| Compound | Space group | Case | Method | Electron affinity [eV] | experimental value |
|---|---|---|---|---|---|
| α-SnSe | Pnma | sheet, 2 layers | DFT (LDA) | 3.94 | SnSe (orthorhombic (GeS-type, Pnma)): electron affinity 4.03 eV ((100) face, photoemission plus optical absorption) |
| ordered Hf$_{0.5}$Zr$_{0.5}$Sn$_2$S$_6$ | - | two-dimensional structure | LAK | 5.49 | - |
| t-lanthanum vanadate | - | (110) slab, 7.9-Å-thick slab | DFT (LDA) | 4.54 | - |
| ordered In$_{0.5}$Ga$_{0.5}$Sb | P3m1 | (11$\bar{2}$0) slab, 6.8-Å-thick slab | HSE03 | 4.25 | - |